bismuth zinc titanate (R3, No. 146) | DFT-r2SCAN | magnetic moment per atom: 0.0 μB/atom
LaNi2 (I4_1/amd, No. 141) | DFT-r2SCAN | volume per atom: 19 Å³/atom [experimental value: LaNi2 (Fd-3m): volume = 16.80 Å³/atom (diffraction)]
GeP3 (R-3m) | DFT-r2SCAN | volume per atom: 18 Å³/atom [experimental value: volume = 17.81 Å³/atom (diffraction)]
SrIrSi (P4/nmm, No. 129) | DFT-r2SCAN | ΔHf: -0.8 eV per atom
Hf3IrAu2Al3 (P-62m, No. 189) | DFT-r2SCAN | density: 12.55 g/cc | E_coh: 5.70 eV per atom | density of states at the Fermi level: 0.411 per eV per atom
TlAlO2 (I-42d, No. 122) | DFT-r2SCAN | density: 7.21 g/cc | E_coh: 5.15 eV per atom
Li2MgAl (F-43m, No. 216) | DFT-PBEsol | square-wire resistivity ρ (w = 8 nm, T = 300 K): 21.4 μΩ-cm | electron–phonon resistivity ρe-ph at 300 K times mass density: 11.8 μΩ cm g/cm³
ZrHg5Cd3 (I4mm, No. 107) | r²SCAN+rVV10 | volume per atom: 22 Å³/atom